DFT results

Crystal  Symmetry  System  Method  Remark  Result  expt.
ScHfFe4  F-43m  neutral Sc vacancy, 24-atom cell  DFT (PBEsol)  -  mean outward NN displacement Δr around the defect -0.039 Å; maximum atomic displacement in the host lattice 0.213 Å  -
InS (indium(II) sulfide)  P6$_3$/mmc, hexagonal  two-dimensional (2D) nanosheet, 1 ML  PBE+D3(BJ)  -  energy of cleavage 0.3 J/m2  -
InI (indium monoiodide)  Cmcm, orthorhombic  two-dimensional (2D) nanosheet, 1 ML  HSE06@PBE  -  ionisation energy 5.3 eV  -
InN (indium mononitride)  -  -  PET-OMAD-S+D3(BJ) (machine-learned potential)  -  cell volume per atom 15 Å3/atom  volume = 15.39 Å³/atom (diffraction)
ThB$_{12}$ (thorium dodecaboride)  Fm-3m, cubic  (001)-oriented surface, d$_{slab}$ = 11.3 Å  r²SCAN+SOC  doubtful: it includes the strain energy of another functional's geometry  surface energy γ 3.6 J/m2  -
Ni$_2$B (dinickel boride)  I4/mcm, tetragonal  neutral vacancy on the B sublattice, 24-atom simulation cell  DFT (r2SCAN)  -  D(E) averaged from about 0.4 eV below to about 0.4 eV above E$_F$ 0.709 states/eV per atom  -
NbSnS$_4$  P2/m, monoclinic  -  PBE+D3(BJ)  -  cell parameter a 5.588 Å; cell length b 3.498 Å; c 6.452 Å; density 4.475 g/cc; mean distance to the closest neighbouring atom 2.492 Å; conventional unit-cell parameter β 90.74 deg  -
K$_2$NO$_8$I  I-4m2, tetragonal  -  DFT (LDA)  -  heat of formation -0.7 eV atom⁻¹  -
α-quartz SiO2  P3121  (10-10) surface, 15.9 Å film  DFT (r2SCAN)  -  surface energy γ 2.7 J/m2  surface energy = 1.03 J/m² (quartz, single crystal, (10-10) face, fracture surface energy, may include dissipation, double cantilever beam cleavage)
AuSn  -  (10-10) slab, slab thickness of about 12 Å  r²SCAN+rVV10+SOC  -  D(E) averaged from about 0.2 eV below to about 0.2 eV above E$_F$ 0.492 states/eV per atom  -
InGa$_2$AlO$_6$  Cm, monoclinic  -  mBJ  -  calculated width of the largest electronic gap close to E$_F$ 3.580 eV; calculated gap between the highest occupied and lowest unoccupied levels 3.580 eV  -
Ge$_3$Si$_3$N$_8$  Pm, monoclinic  -  HSEsol  -  calculated band gap E$_g$ 4.8 eV  -
InGa$_2$AlSb$_4$  Cm, monoclinic  -  PET-OMAD-S (machine-learned potential)  -  bulk modulus B 48 GPa  -
kyanite (Al$_2$SiO$_5$)  P-1, triclinic  neutral vacancy on the Si sublattice (site 1 of 2), 32-atom simulation cell  DFT (PBEsol)  -  mean outward NN displacement Δr around the defect 0.162 Å; maximum atomic displacement in the host lattice 0.234 Å  -
Zn$_3$CdSn$_2$O$_8$  Pm, monoclinic  -  MACE-MPA-0 (machine-learned potential)  -  cell volume per atom 13 Å3/atom  -
2H-gallium(III) antimonide(11-20) slab  -  d$_{slab}$ = 4.3 Å  PBEsol+D3  -  calculated minimum direct band gap 1.335 eV  GaSb (P63mc): band gap = 0.84 eV (nanostructure, monochromated valence EELS onset)
CoNi$_3$Si$_8$  Cmmm, orthorhombic  As replacing Si (next to 2 Co, 2 Ni and 6 Si), sublattice concentration 1/16  DFT (PBEsol)  -  cell parameter a 7.620 Å; cell length b 10.77 Å; c 3.812 Å; mean dopant-site bond length (CN = 10) 2.580 Å; ΔV$_{atom}$/V$_{atom}$ 1.889 %  -
Lu$_2$SeS  P4/mmm, tetragonal  -  PBE+D3(BJ)  -  cell volume per atom 20 Å3/atom  -
LaRh$_2$As$_2$  P4/nmm, tetragonal  -  DFT (r2SCAN)  -  calculated band gap E$_g$ 0.0 eV  band gap = 0 eV (tetragonal CaBe2Ge2-type, metallic, no gap)
MgSnO2  Pm  neutral O vacancy (site 5 of 6), 24-atom cell, from the pure elements  SevenNet-0+D3(BJ) (machine-learned potential)  doubtful: it relaxed to a cell whose proportions differ from the given one's by over 8%  energy of formation 4.3 eV  -
HfZrCN(11-20) slab  R3m, rhombohedral  d$_{slab}$ = 9.7 Å  DFT (PBE)  -  WF 2.8 eV  -
Al$_4$PAs$_3$  Pmm2, orthorhombic  S replacing P, -2.4% biaxial strain in the (001) plane, 1/4 doping  DFT (PBEsol)  doubtful  total magnetization of the cell 0.122 Bohr magnetons; maximum local spin moment 0.002 Bohr magnetons  -
Ga$_3$P$_2$As(110) slab  Cmc2$_1$, orthorhombic  d$_{slab}$ = 7.6 Å  HSE06@PBE  -  calculated band gap E$_g$ 2.3 eV  -
Sn$_3$SSe$_2$(10-10) slab  P-3m1, trigonal  d$_{slab}$ = 3.6 Å  LAK  -  conduction band minimum below the vacuum level 4.1 eV  -